First-principles data

When MgF2 (I41/amd) is calculated with r2SCAN+rVV10, the V/N is 11.8 Å³/atom. Experiment gives MgF2 (P42/mnm) a volume of 10.73 Å³/atom (diffraction).
When monoclinic KBaBi2Nb3O12 (Cm, no. 8) is calculated with DFT-r2SCAN, the net magnetic moment μ is 0.00 μB/atom.
When a (211)-oriented full-Heusler Co2CrGe surface is calculated with DFT-r2SCAN, the work function is 4.23 eV.
We ran G0W0 with the Bethe-Salpeter equation (from r2SCAN) on monoclinic Sr2Si3O8 (P21, no. 4) (remark: estimated for the indirect exciton, with the direct one at 7.01 eV) and found that its calculated optical energy gap from BSE on top of G0W0 is 6.85 eV.
We ran DFT (LDA) on Ag8ReSb7Te16 (R-3m) and found that its net magnetic moment μ is 0.00 μB/atom.
We ran DFT-r2SCAN on monoclinic GdMg11AlSi11O36 (Pm, no. 6) and found that its ΔHf is -2.85 eV/atom.
We ran r2SCAN+rVV10, against HSE06's band edges on interstitial H in CdZnTe2 (Pna21) and found that its deepest defect energy level (above the VBM or below the CBM, whichever is closer) is 0.95 eV, its donor ionisation energy (EC − ED) is 0.97 eV, its acceptor CTL w.r.t. VBM is 0.95 eV and its H⁺ interstitial formation energy at the valence band edge is 1.20 eV.
We ran a learned potential (on structures that it relaxed and DFT didn't) on La3NbO7 (Cmcm) (ion: O, by: vacancy, directions: 1) and found that its diffusion barrier of oxygen vacancies along the easiest route, computed with a machine-learning force field (MLFF) is 1.10 eV.
When a (0001)-oriented rhombohedral Sn4SbTe2 surface (R-3m, no. 166) is calculated with DFT-r2SCAN, the specific surface energy is 0.05 J/m2.
We ran DFT-r2SCAN on tetragonal NbPd2Pt (I-4m2, no. 119) and found that its ΔHf is -0.56 eV/atom.
We ran r2SCAN+rVV10 on monoclinic RbKNa2Bi2Si2O7(CO3)2 (P2, no. 3) and found that its electron effective mass for density of states calculations is 0.97 mₑ, its density of states effective mass of holes mdh is 3.29 mₑ, its smallest vertical gap to the next band up among states near the conduction band edge is 0.20 eV, its m*e along the lightest axis is 0.81 mₑ, its heaviest principal electron mass is 1.24 mₑ and its energy of the lowest opposite-spin conduction state above the conduction band minimum is 0.00 eV.
When rhombohedral BiSc3(BO3)4 (R-3, no. 148) is calculated with derived from HSE06, and from the study of self-trapping (r2SCAN, with the carrier's self-interaction removed), with any spin-orbit correction, the calculated Eg (incl. any SOC shift) − small electron polaron level depth is 2.82 eV.
When monoclinic Th2CoGe2 (C2/m, no. 12) is calculated with DFT-r2SCAN, the V/N is 22.5 Å³/atom.
We ran G0W0@r2SCAN (with r2SCAN's spin-orbit coupling added) on monoclinic SnO2 (P21/c, no. 14) and found that its calculated lowest direct energy gap at the G0W0 level including spin–orbit interaction is 3.61 eV and its calculated difference between the direct and fundamental band gaps (G0W0+SOC) is 0.00 eV.
We ran DFT-r2SCAN on FeNiPt2 (P4/mmm) and found that its shear modulus G is 104 GPa and its Young's modulus is 271 GPa.
When hexagonal ordered Na0.5Li0.5GeN (P63/mmc, no. 194) is calculated with r2SCAN+rVV10, the ΔHf is -0.31 eV/atom.